strontium vanadium oxide (SrV10O15) in Cmce, #64 was studied in MACE-MPA-0 (machine-learned potential) (remark: doubtful: it relaxed to a cell whose proportions differ from the given one's by over 8%), where its atomic volume equals 11.4 Å^3/atom. Measurements on it find a volume of 10.29 Å³/atom (diffraction).

rubidium manganese selenide (RbMnSe2) in I-4m2, #119 was studied in SCAN, where its atomic volume equals 28.0 Å^3/atom.

Re2VS4Te2 in P3m1 was studied in rev-vdW-DF2, where its atomic volume equals 20.9 Å^3/atom.

Within HSE06+D3(BJ), KrF3 in P2_1/c, #14 (at 1.5 GPa) is found to have an atomic volume of 15.7 Å^3/atom.

Within r2SCAN+D3(BJ), SbOI3 in C2/m, #12 is found to have an atomic volume of 31.5 Å^3/atom.

Within r2SCAN+D3(BJ), Te3As4 in R-3m, #166 (+1.2% biaxial strain in the (0001) plane) is found to have an atomic volume of 25.7 Å^3/atom.

stannite CZGSe in I-42m, #121 was studied in PET-OMAD-S (machine-learned potential), where its atomic volume equals 21.4 Å^3/atom. Experimentally, it has a volume of 21.73 Å³/atom (diffraction).

TaMoSi2C4 in P3m1, #156 (P3m1 order with 40% unlike pairs) was studied in r²SCAN, where its atomic volume equals 12.0 Å^3/atom.

Within mBEEF, potassium iron oxide (KFeO3) in Pm-3m, #221 (spins parallel) is found to have an atomic volume of 11.3 Å^3/atom.

Within MACE-MPA-0 (machine-learned potential), Sc2InGaO6 in R3 is found to have an atomic volume of 11.8 Å^3/atom.

Within HSE06, CaLaGeSn in Amm2, #38 is found to have an atomic volume of 28.6 Å^3/atom.

ordered Co3Al0.5Ga0.5 in P4/mmm, #123 (-0.75% biaxial strain in the (110) plane) was studied in CHGNet 0.3.0 (machine-learned potential) (remark: doubtful: it relaxed to a cell whose proportions differ from the given one's by over 8%), where its atomic volume equals 11.3 Å^3/atom.

X2-YSO (-2% biaxial strain in the (001) plane) was studied in SevenNet-l3i5 (machine-learned potential), where its atomic volume equals 13.6 Å^3/atom. In the lab, unstrained Y2SiO5 (C2/c) shows a volume of 13.83 Å³/atom (diffraction).

Ti3Pt12Cu intermetallic in P4/mmm, #123 was studied in r2SCAN+rVV10, where its atomic volume equals 14.7 Å^3/atom.

Within r²SCAN, Sc2PdAu intermetallic in P4/mmm, #123 is found to have an atomic volume of 18.7 Å^3/atom.

Within r²SCAN, Ge3SeTe2 in Pmmn, #59 (-1% biaxial strain in the (100) plane) is found to have an atomic volume of 25.4 Å^3/atom.

Within HSE06, strontium rhodium oxide (SrRhO3) in P6_3/mmc, #194 is found to have an atomic volume of 13.0 Å^3/atom.

Within MACE-MPA-0+D3(BJ) (machine-learned potential), SnCl3Br in Pmn2_1, #31 (at 0.5 GPa) is found to have an atomic volume of 32.7 Å^3/atom.

Within GGA-PBEsol, SnAu intermetallic in R-3m, #166 is found to have an atomic volume of 22.3 Å^3/atom. In the lab, SnAu (P63/mmc) shows a volume of 22.35 Å³/atom (diffraction).

Cu2NiAl3 intermetallic in P4/mmm, #123 was studied in optPBE-vdW, where its atomic volume equals 13.0 Å^3/atom.

RbIF6 in R-3m was studied in GGA-PBEsol, where its atomic volume equals 17.9 Å^3/atom.

titanium ruthenium silicide (TiRu6Si5) in Cmmm, #65 (+1% uniaxial strain along [010]) was studied in GGA-PBEsol, where its atomic volume equals 12.6 Å^3/atom.

Within r²SCAN, CsRbAgAs in P21/m is found to have an atomic volume of 35.1 Å^3/atom.

Pb4S3Te in C2/m (+0.75% uniaxial strain along [100]) was studied in GGA-PBEsol, where its atomic volume equals 27.5 Å^3/atom.

Within r²SCAN, Ca3Al3Ge2NbO14 in P321, #150 is found to have an atomic volume of 12.2 Å^3/atom.

Within r2SCAN+rVV10, Si3N in Cmmm, #65 is found to have an atomic volume of 33.0 Å^3/atom.

niobium monoboride (NbB) in Pnma, #62 was studied in r²SCAN, where its atomic volume equals 11.4 Å^3/atom. Experiment gives NbB (Cmcm) a volume of 11.39 Å³/atom (diffraction).

Within r²SCAN, Pt2Pd5 intermetallic in C2/m, #12 is found to have an atomic volume of 15.0 Å^3/atom.

cobalt nickel indium antimonide (CoNi2InSb) in P3m1, #156 was studied in GGA-PBEsol, where its atomic volume equals 15.1 Å^3/atom.

moganite (SiO2) in C2/c (-3% uniaxial strain along [100]) was studied in BKS (force field), where its atomic volume equals 11.9 Å^3/atom. Experiment gives unstrained SiO2 (C2/c) a volume of 12.67 Å³/atom (298 K, diffraction).

C8H5NiS5 in P2_1, #4 (at 1.5 GPa) was studied in r2SCAN+rVV10, where its atomic volume equals 12.6 Å^3/atom. In experiments on C8H5NiS5 (P21) at ambient pressure, the volume is 14.36 Å³/atom (293 K, diffraction).

strontium metatantalate (SrTa2O6) in C2/m, #12 (+1.5% biaxial strain in the (100) plane) was studied in r²SCAN, where its atomic volume equals 15.1 Å^3/atom. Experimentally, unstrained SrTa2O6 (Pnma) has a volume of 13.12 Å³/atom (diffraction).